Cu<sub>3</sub>Co<sub>3</sub>Fe<sub>2</sub> [P-4m2, No. 115] / PBEsol / electronic density of states near the Fermi level (within about 0.2 eV) 0.706 states/eV per atom / DOS spin polarization near E<sub>F</sub> -53.80 % / maximum local spin moment 2.734 Bohr magnetons
PtBi<sub>2</sub> (platinum dibismuthide) [P-3m1, No. 164] / PBE / electronic density of states near the Fermi level (within about 0.2 eV) 0.628 states/eV per atom / Fermi-surface average of v<sub>F</sub> 8.088 10⁵ m/s / relative energy vs. the P31m polymorph 18.61 meV per atom
B2 nickel monosilicide [Pm-3m, No. 221] / PBE+SOC / electronic density of states near the Fermi level (within about 0.2 eV) 0.326 states/eV per atom
TiAl (titanium monoaluminide) [R-3m, No. 166] / AM05 / electronic density of states near the Fermi level (within about 0.2 eV) 1.079 states/eV per atom / Fermi-surface average of v<sub>F</sub> 2.876 10⁵ m/s
Bi<sub>3</sub>Ga<sub>2</sub>In [P3m1, No. 156] / PBE+D3(BJ) / electronic density of states near the Fermi level (within about 0.2 eV) 0.118 states/eV per atom
B1 aluminium arsenide / PBEsol / electronic density of states near the Fermi level (within about 0.2 eV) 0.395 states/eV per atom / Fermi-surface average of v<sub>F</sub> 7.545 10⁵ m/s / G<sub>VRH</sub> 35.56 GPa / Young's modulus (Voigt–Reuss–Hill average) 94.26 GPa / energy relative to zinc blende 199.0 meV per atom [experiment: AlAs (F-43m): shear modulus 42.4 GPa, Young's modulus 116 GPa]
Gd<sub>2</sub>CuO<sub>4</sub> (gadolinium copper oxide) [I4/mmm, No. 139], +3% biaxial strain in the (001) plane, other dimensions held / PBE (remark: doubtful) / electronic density of states near the Fermi level (within about 0.2 eV) 0.136 states/eV per atom / DOS spin polarization near E<sub>F</sub> 17.23 %
antiperovskite GaCr<sub>3</sub>N, +2% biaxial strain in the (001) plane / LDA / electronic density of states near the Fermi level (within about 0.2 eV) 1.048 states/eV per atom
FeLaGe<sub>3</sub> [I4mm, No. 107] / LDA / electronic density of states near the Fermi level (within about 0.2 eV) 0.479 states/eV per atom
fcc platinum / PBE / electronic density of states near the Fermi level (within about 0.2 eV) 1.886 states/eV per atom / Fermi-surface average of v<sub>F</sub> 4.045 10⁵ m/s / G<sub>VRH</sub> 54.99 GPa / Young's modulus (Voigt–Reuss–Hill average) 153.7 GPa / elastic stiffness constant C<sub>11</sub> 308.7 GPa / elastic stiffness constant C<sub>12</sub> 221.2 GPa [experiment: shear modulus 61 GPa (polycrystal, 291 K, pure, cast), Young's modulus 168 GPa (293 K), C11 347 GPa (fcc), C12 251 GPa (cubic, single crystal, 298 K)]
Cd2SeTe [R-3m] / BLYP / electronic density of states near the Fermi level (within about 0.2 eV) 0.380 states/eV per atom / Fermi-surface average of v<sub>F</sub> 3.791 10⁵ m/s
PtNbS<sub>2</sub>Se<sub>2</sub> [C2/m, No. 12] / r2SCAN+rVV10 / electronic density of states near the Fermi level (within about 0.2 eV) 0.530 states/eV per atom
TiCuO<sub>2</sub> [R-3m, No. 166] / WC / electronic density of states near the Fermi level (within about 0.2 eV) 0.561 states/eV per atom / Fermi-surface average of v<sub>F</sub> 3.045 10⁵ m/s
SnReS<sub>2</sub>Te<sub>2</sub> [P-6m2, No. 187] / LDA / electronic density of states near the Fermi level (within about 0.2 eV) 0.552 states/eV per atom / maximum local spin moment 0.000 Bohr magnetons
Co<sub>6</sub>RuW [P-6m2, No. 187] / WC / electronic density of states near the Fermi level (within about 0.2 eV) 1.114 states/eV per atom / DOS spin polarization near E<sub>F</sub> 14.49 % / maximum local spin moment 0.683 Bohr magnetons
C15 ZrMo2 [Fd-3m], +1.6% biaxial strain in the (001) plane / vdW-DF-cx / electronic density of states near the Fermi level (within about 0.2 eV) 0.562 states/eV per atom / strain energy 6.794 meV per atom / mean in-plane stress (negative in compression) 3.700 GPa
tetragonal titanium(II) hydride, -0.5% biaxial strain in the (110) plane / LDA / electronic density of states near the Fermi level (within about 0.2 eV) 0.416 states/eV per atom / Fermi-surface average of v<sub>F</sub> 2.255 10⁵ m/s / strain energy -0.111 meV per atom / mean in-plane stress (negative in compression) -0.336 GPa
NiCu2Al5 [Pmm2], on the lattice of NiAg2Al5 / r2SCAN / electronic density of states near the Fermi level (within about 0.2 eV) 0.357 states/eV per atom
Ta (elemental tantalum) [Im-3m, No. 229] / LDA / electronic density of states near the Fermi level (within about 0.2 eV) 1.265 states/eV per atom / Fermi-surface average of v<sub>F</sub> 6.405 10⁵ m/s
TaTiN2 [P4/mmm] / LDA / electronic density of states near the Fermi level (within about 0.2 eV) 0.410 states/eV per atom / Fermi-surface average of v<sub>F</sub> 8.931 10⁵ m/s
IrRh [Pmmm], -1.5% uniaxial strain along [001], other dimensions held / optB88-vdW / electronic density of states near the Fermi level (within about 0.2 eV) 1.116 states/eV per atom
hcp nickel, -1.5% biaxial strain in the (0001) plane / rSCAN / electronic density of states near the Fermi level (within about 0.2 eV) 1.712 states/eV per atom / DOS spin polarization near E<sub>F</sub> -84.40 % / maximum local spin moment 0.731 Bohr magnetons [experiment: unstrained Ni (Fm-3m): ordered moment 0.62 μB (for Ni, neutron scattering)]
NiPtCoMn [Pmm2, No. 25], +1% biaxial strain in the (100) plane / LDA / electronic density of states near the Fermi level (within about 0.2 eV) 1.322 states/eV per atom / Fermi-surface average of v<sub>F</sub> 2.066 10⁵ m/s / DOS spin polarization near E<sub>F</sub> -5.89 % / maximum local spin moment 3.123 Bohr magnetons
Co2GeSi [Pmn21] / r2SCAN / electronic density of states near the Fermi level (within about 0.2 eV) 0.275 states/eV per atom / DOS spin polarization near E<sub>F</sub> -3.96 % / maximum local spin moment 0.619 Bohr magnetons
PbGe [I-4m2], on the lattice of SnGe / PBEsol / electronic density of states near the Fermi level (within about 0.2 eV) 0.437 states/eV per atom / Fermi-surface average of v<sub>F</sub> 12.69 10⁵ m/s
Ta<sub>5</sub>W<sub>3</sub> [Cmm2, No. 35] / PBEsol / electronic density of states near the Fermi level (within about 0.2 eV) 0.848 states/eV per atom
TaC (tantalum(IV) carbide) [P6<sub>3</sub>/mmc, No. 194], started as wurtzite / r2SCAN+rVV10 / electronic density of states near the Fermi level (within about 0.2 eV) 0.397 states/eV per atom / Fermi-surface average of v<sub>F</sub> 6.607 10⁵ m/s / ΔE relative to the B1 phase 185.8 meV per atom
GaSb (gallium(III) antimonide) [P6<sub>3</sub>/mmc, No. 194] / LDA / electronic density of states near the Fermi level (within about 0.2 eV) 0.558 states/eV per atom / Fermi-surface average of v<sub>F</sub> 9.445 10⁵ m/s / energy difference ΔE with respect to the wurtzite phase 164.1 meV per atom
Ca (calcium metal) [P6<sub>3</sub>/mmc, No. 194] / LDA / electronic density of states near the Fermi level (within about 0.2 eV) 1.288 states/eV per atom / Fermi-surface average of v<sub>F</sub> 2.588 10⁵ m/s
AuSb<sub>4</sub> [C2/c, No. 15] / LDA / electronic density of states near the Fermi level (within about 0.2 eV) 0.450 states/eV per atom
ZrTi<sub>2</sub>VN<sub>4</sub> [P2/m, No. 10], +2% biaxial strain in the (010) plane, other dimensions held / PBEsol / electronic density of states near the Fermi level (within about 0.2 eV) 0.448 states/eV per atom / DOS spin polarization near E<sub>F</sub> -1.43 % / maximum local spin moment 0.928 Bohr magnetons / strain energy 15.29 meV per atom / mean in-plane stress (negative in compression) 12.35 GPa
CSi<sub>3</sub> [P3m1, No. 156], -1% biaxial strain in the (0001) plane / r2SCAN / electronic density of states near the Fermi level (within about 0.2 eV) 0.160 states/eV per atom / strain energy 1.863 meV per atom / mean in-plane stress (negative in compression) -2.228 GPa